First-principles data

* scheelite-type BaMoO4 (I41/a), temperature: 300, mass of: Ba, mass: 207.2: Boltzmann equation in the hybrid HSE06, with Ba's mass set to 207.2 average lattice thermal conductivity at 300 K from the Boltzmann transport equation (HSE06, mass of one element changed) 1.94 W/m-K, lattice thermal conductivity along the most conductive direction at 300 K from the Boltzmann transport equation (HSE06, atomic mass of one element changed) 2.05 W/m-K, smallest principal value of the HSE06 BTE lattice thermal conductivity tensor at 300 K with the mass of one element artificially altered 1.73 W/m-K, phonon thermal conductivity anisotropy (highest/lowest direction) at 300 K from the Boltzmann equation in HSE06, with mass substitution on one element 1.18, HSE06-BTE mean phonon thermal conductivity κ$_{ph}$ at 300 K with no isotope disorder and the mass of one element substituted 1.96 W/m-K, average phonon linewidth-to-frequency ratio at 300 K from the HSE06 Boltzmann transport equation with the mass of one element altered 2.64 %
* Ni9SiSb2 (R-3m): r2SCAN width of the hyperbolic energy window 0.00 eV, CIE 1976 a,b chroma 10, L* colour parameter 81, CIELAB a* -1, CIE b* 10, minimum plasma frequency over polarization directions 2.46 eV
* triclinic Ba$_{10}$Bi$_{7}$Nb$_{3}$O$_{30}$ (P$\bar{1}$, No. 2): r2SCAN+rVV10 max. AOFM for longitudinal acoustic waves 12.76 10⁻¹⁵ s³/kg, Brillouin figure (n⁷p²/ρv)_max 894 10⁻⁹ m² s/kg, pressure derivative of the average refractive index (dn/dP) -1.50 10⁻³ per GPa
* tetragonal Al$_{2}$SiTe (I$\bar{4}$2d, No. 122), gap: HSE06, wavelength: 589, thickness: 500: r2SCAN with independent particles and HSE06's gap, where absorption reaches 1 per μm (remark: 0.93 eV above the gap) absorption onset (α = 1 μm⁻¹) 2.52 eV
* orthorhombic MgGeN$_{2}$ (Pna2$_{1}$, No. 33), temperature: 300, grain: 20, mass of: Ge, mass: 28.1: Boltzmann equation in r2SCAN, with Ge's mass set to 28.1 κ$_{l}$,avg (T = 300 K, grain size 20 nm, BTE/r2SCAN, mass of one species altered) 13.56 W/m-K
* chalcopyrite BeSnAs2 (I-42d): HSE06 computed E$_{g}$^dir 1.54 eV, computed SOC-corrected band gap 1.21 eV
* Pb2GeO4 (P42/mbc): HSE06 computed VBM–CBM gap 2.9 eV
* monoclinic HfZr$_{5}$N$_{6}$ (C2/m, No. 12): r2SCAN, from the optical spectrum ω$_{p}$,intra 7.72 eV
* monoclinic K$_{2}$PbIn$_{2}$O$_{6}$ (C2/m, No. 12), temperature: 300, mass of: K, mass: 137.3: Boltzmann equation in r2SCAN, with K's mass set to 137.3 off-diagonal share of the phonon thermal conductivity at 300 K from r2SCAN Boltzmann transport with one atomic species assigned a different mass 7.17 %, four-phonon contribution to the total scattering rate of heat-carrying phonons at 300 K with one element's mass modified (BTE, r2SCAN) 8.8 %, mean free path above which phonons carry half of the heat at 300 K (Boltzmann transport equation, r²SCAN, altered mass for one element) 9.9 nm, lattice thermal conductivity along the a axis at 300 K from the Boltzmann transport equation in r2SCAN with the atomic mass of one element changed 4.50 W/m-K, phonon thermal conductivity along the b axis at T = 300 K from r²SCAN Boltzmann transport calculations with the mass of one atomic species modified 4.57 W/m-K, c-axis lattice thermal conductivity at 300 K from the Boltzmann transport equation in r2SCAN with the atomic mass of one element altered 2.25 W/m-K
* orthorhombic LiSr$_{3}$Tl (Pmmn, No. 59): r2SCAN+rVV10 (remark: the magnetic order is undecided) total magnetic moment per atom 0.1 μB per atom
* tetragonal LiSc$_{4}$O$_{5}$ (I4/m, No. 87): r2SCAN spread of SC gap Δ(k) over the FS, r2SCAN 72 %, clean-limit coherence length (r2SCAN) 316 nm, defect-free London length λ$_{L}$ with the r2SCAN functional 46 nm, r2SCAN product λ⟨ω²⟩ of EPC constant and mean square phonon frequency 725 meV², α²F-weighted log-average phonon energy from r2SCAN 35.5 meV
* orthorhombic BaAg$_{2}$GeS$_{4}$ (I222, No. 23): r2SCAN+rVV10 atomic volume 23 A^3/atom; vs experiment: BaAg2GeS4 (I-42m): volume 23.36 Å³/atom (diffraction)
* Li3LuP2 (P-3m1): r2SCAN κ$_{L}$ along a at 300 K (BTE, r2SCAN) 4.77 W/m-K, phonon thermal conductivity along b at 300 K from r²SCAN Boltzmann transport calculations 4.77 W/m-K, κ$_{ph}$ ∥ c (300 K, BTE, r2SCAN) 3.48 W/m-K, phonon mean free path at 50% cumulative lattice thermal conductivity at 300 K (BTE, r2SCAN) 42.7 nm, average lattice thermal conductivity κ$_{L}$ at 300 K without isotope scattering (Boltzmann transport equation, r2SCAN) 4.40 W/m-K, 4ph scattering rate Γ$_{4ph}$ normalised by the total rate for heat-carrying modes at 300 K (BTE with r2SCAN force constants) 8.4 %
* monoclinic N$_{2}$S$_{3}$O (Cc, No. 9): HSE06 computed VBM–CBM gap 3.0 eV
* monoclinic BaCrTeO$_{6}$ (C2, No. 5): r2SCAN+U r2SCAN+U BTE phonon MFP at 50% thermal conductivity accumulation at 300 K 17.7 nm, four-phonon scattering fraction for heat-carrying modes at 300 K from the Boltzmann transport equation with r2SCAN+U 5.1 %, enhancement of lattice thermal conductivity by isotopic purification at 300 K (r2SCAN+U) 0.4 %
* Nb2CS MAX phase (P63/mmc): isotropic Eliashberg theory in PBEsol isotropic Migdal–Eliashberg critical temperature 5.0 K; vs experiment: superconducting temperature 5 K (C content 0.8-1)
* CuIn2AsS2 (I-4m2), temperature: 300: HSE06 κ$_{ph}$ at 300 K along the most thermally conductive direction, from the BTE at the HSE06 level 6.94 W/m-K, isotropic average of κ$_{l}$ at 300 K in the absence of isotopic disorder (HSE06 Boltzmann transport calculation) 6.52 W/m-K, 4-phonon scattering normalised by total scattering for heat-transporting modes at 300 K (phonon Boltzmann equation, HSE06 hybrid DFT) 18.5 %, κ-weighted median phonon MFP (HSE06, BTE, 300 K) 166.8 nm, a-axis lattice thermal conductivity at 300 K (BTE, HSE06) 6.94 W/m-K, BTE-calculated LTC along the b axis at 300 K using HSE06 6.94 W/m-K
* TlPb4Se5 (I4/mmm), start: PBEsol: G0W0@PBEsol PBEsol+G0W0 quasiparticle lifetime of holes 2 eV below the Fermi level 5.2 fs, hole inelastic mean free path at 2 eV (G0W0 on top of PBEsol) 3.5 nm, electron IMFP at 5 eV from PBEsol-based G0W0 1.9 nm
* orthorhombic Ca$_{2}$AlCrO$_{5}$ (Ima2, No. 46): Meep, on r2SCAN with the gap of HSE06 wire-grid polarizer extinction ratio at 193 nm 5.7 dB, optical transmission through the wire-grid polarizer (WGP) at 193 nm 69 %
* tetragonal VNi$_{5}$Cu$_{2}$(112) (I4/mmm, No. 139), no spin: r2SCAN work function Φ 4.7 eV
* monoclinic SbTeSe$_{4}$ (P2/m, No. 10): r2SCAN ρλ product 31.8 10⁻¹⁶ Ω m², resistivity × electron MFP, best axis 27.3 10⁻¹⁶ Ω m², highest ρλ among the transport axes 35.7 10⁻¹⁶ Ω m², spin polarization of the current (negative for minority spin) 0.00 %
* orthorhombic NaAl$_{5}$Ti$_{2}$O$_{12}$ (Pbam, No. 55): r2SCAN atomic volume 10 A^3/atom; vs experiment: volume 10.28 Å³/atom (diffraction)
* orthorhombic ZrPdSb (Pnma, No. 62): r2SCAN atomic volume 20 A^3/atom; vs experiment: volume 19.17 Å³/atom (diffraction)
* rucklidgeite (PbBi$_{2}$Te$_{4}$) (R$\bar{3}$m, No. 166), temperature: 600, bands: hse06, carriers: holes, doping: 19: AMSET without the carriers' screening of phonons (r2SCAN's bands fitted to HSE06's, with spin-orbit coupling) ratio of POP to total scattering rate for holes in the pristine crystal at T = 600 K 77 %, Fröhlich scattering rate for holes in the pristine material at 600 K 92.4 per ps, S (AMSET, p = 10¹⁹ cm⁻³, T = 600 K) 226 μV/K
* tetragonal MgTi$_{4}$Co$_{5}$ (P4/mmm, No. 123): r2SCAN computed VBM–CBM gap 0.0 eV
* monoclinic BaV$_{3}$O$_{8}$ (P2$_{1}$/m, No. 11): r2SCAN+U formation energy -2.7 eV/atom
* tetragonal AgBSe$_{2}$ (I$\bar{4}$2d, No. 122): a thermal average over PBEsol's bands (fitted to HSE06's, with spin-orbit coupling) HSE06 conductivity effective mass of electrons 0.380 m_0
* orthorhombic Ca$_{3}$Al$_{2}$Ge$_{2}$(001) (Immm, No. 71): r2SCAN surface energy per unit area 0.5 J/m^2
* tetragonal CuMg$_{2}$InSe$_{4}$ (I$\bar{4}$2m, No. 121), temperature: 300: r2SCAN+rVV10 highest principal lattice thermal conductivity (LTC) at 300 K from an r2SCAN phonon BTE calculation 7.01 W/m-K, average lattice thermal conductivity κ$_{L}$ at 300 K without isotope scattering (Boltzmann transport equation, r2SCAN) 6.70 W/m-K, 4ph scattering rate Γ$_{4ph}$ normalised by the total rate for heat-carrying modes at 300 K (BTE with r2SCAN force constants) 21.3 %, phonon mean free path at 50% cumulative lattice thermal conductivity at 300 K (BTE, r2SCAN) 93.4 nm, κ$_{L}$ along a at 300 K (BTE, r2SCAN) 7.01 W/m-K, phonon thermal conductivity along b at 300 K from r²SCAN Boltzmann transport calculations 7.01 W/m-K
* barium tantalum fluoride BaTaF7 (Pa-3): r2SCAN0 atomic volume 13 A^3/atom
* 4H-BaRhO$_{3}$: r2SCAN maximum local magnetic moment 0.53 μB, saturation magnetic polarisation J$_{s}$ 0.17 T, abs(P(E$_{F}$)) 98 %, energy of the lowest non-ferromagnetic order relative to the ferromagnetic state 16 meV per magnetic atom
* monoclinic NiAuSb$_{4}$ (P2$_{1}$/c, No. 14): G0W0@r2SCAN G0W0 electron lifetime at 2 eV 7.7 fs, inelastic mean free path (IMFP) of 2 eV electrons from G₀W₀ 4.1 nm, inelastic mean free path (IMFP) of 5 eV electrons from G₀W₀ 1.6 nm, G0W0 quasiparticle lifetime of holes 2 eV below the Fermi level 8.7 fs, hot-hole inelastic mean free path λ$_{h}$ at 2 eV from one-shot GW 1.7 nm